Computed values

formula	space group	system	experimental value	method	remark	result
WNb3	P4/mmm	+1.6% biaxial strain in the (100) plane	-	revPBE	-	calculated VBM–CBM gap 0.00 eV
rhombohedral Au$_{5}$Sn	R32	-0.75% biaxial strain in the (0001) plane	-	PBEsol	-	DOS near E$_{F}$ (about ±0.2 eV) 0.244 states/eV per atom
hexagonal Mn$_{5}$Si$_{3}$	P6$_{3}$/mcm	-1% uniaxial strain along [11-20]	-	r2SCAN	-	DOS near E$_{F}$ (about ±0.4 eV) 0.946 states/eV per atom
B2 RuAl	Pm-3m	-	density = 7.95 g/cm³ (B2), a = 2.992 Å (diffraction)	PBEsol	-	volumetric mass density 8.073 g/cm3; mean distance to the closest neighbouring atom 2.577 angstrom; unit-cell parameter a 2.975 angstrom; average Ru-site bond length (8 nearest neighbors) 2.577 angstrom
orthorhombic GeNbSiZr	Pmm2	-	-	PBE	-	DOS near E$_{F}$ (about ±0.2 eV) 0.520 states/eV per atom
trigonal CdS$_{8}$Zn$_{7}$	P3m1	+1.8% shear strain between [0001] and [1-100]	-	r2SCAN	without LO-TO splitting	highest optical phonon frequency at Γ 348 cm⁻¹
monoclinic CsFe$_{2}$O$_{3}$	C2/m	-	-	PBE+U	-	net spin moment 0.17 μB/atom
CrNbS$_{4}$	-	nanosheet, on the lattice of CrNbSe4	-	optB86b-vdW	-	net spin moment 0.48 μB/atom
rhombohedral Bi$_{2}$O$_{6}$PbTi	R3	-	-	LDA	-	average volume per atom 14.3 Å3/atom
rhombohedral BiCd$_{2}$Cl	R3m	-	-	PBE	-	DOS near E$_{F}$ (about ±0.2 eV) 0.216 states/eV per atom
MnNi2Zn	Pmmm	+3% shear strain between [010] and [100]	-	PBEsol	-	DOS near E$_{F}$ (about ±0.2 eV) 0.418 states/eV per atom; ⟨v$_{F}$⟩ 4.699 10⁵ m/s; DOS spin polarization near E$_{F}$ 6.34 %; maximum local spin moment 3.556 μB; strain energy E$_{s}$ 4.287 meV/atom; shear stress component 3.930 GPa
Bi$_{2}$Te$_{3}$	-	nanosheet	-	PBE	-	calculated VBM–CBM gap 1.11 eV
LiNbO3-type O$_{3}$SnZn	R3c	+2% uniaxial strain along [11-20]	-	rigid-ion Morse (force field)	-	average volume per atom 11.1 Å3/atom
Na6PBi	P-6m2	+1.5% biaxial strain in the (0001) plane	-	PBEsol	-	strain energy E$_{s}$ 1.593 meV/atom; average of the two in-plane principal stresses (tension taken as positive) 0.820 GPa
monoclinic B$_{3}$N$_{2}$P	Cm	-1.2% uniaxial strain along [010]	-	GFN1-xTB (tight binding)	doubtful	average electron effective mass 2.45 m₀
monoclinic HfMo$_{3}$N$_{4}$	P2/m	-1% biaxial strain in the (001) plane	-	MACE-MPA-0 (machine-learned potential)	-	average volume per atom 10.4 Å3/atom
orthorhombic Al$_{4}$Pt$_{2}$W$_{3}$	C222	-	-	PBE	-	DOS near E$_{F}$ (about ±0.2 eV) 0.703 states/eV per atom
hexagonal FH$_{2}$La	P6/mmm	-	-	PBEsol	-	calculated direct gap E$_{g}$,dir 2.297 eV
W5Te8	P-3m1	-	-	PET-OMat-S (machine-learned potential)	-	compression modulus 67 GPa
rhombohedral InO$_{3}$Sc	R32	-3% biaxial strain in the (0001) plane	-	PBEsol0	-	calculated direct gap E$_{g}$,dir 5.519 eV
SnGe	P-6m2	+1% biaxial strain in the (11-20) plane	-	PBEsol	-	unit-cell parameter a 4.332 angstrom; c 7.176 angstrom; volumetric mass density 5.492 g/cm3; mean distance to the closest neighbouring atom 2.571 angstrom; d$_{min}$(Sn–first shell) 2.651 angstrom; maximum distance from Sn to its first-shell neighbors 2.858 angstrom
Ni	-	-	saturation moment per atom = 0.6 μB (bulk value)	LDA	-	net spin moment 0.61 μB/atom
tetragonal O$_{6}$PbSrZr$_{2}$	I$\bar{4}$2m	-3% biaxial strain in the (001) plane	-	MACE-MPA-0 (machine-learned potential)	-	average volume per atom 14.0 Å3/atom
tetragonal Mn$_{2}$SeTe	P$\bar{4}$m2	on the lattice of Zn2SeTe	-	PBE	-	net spin moment 2.42 μB/atom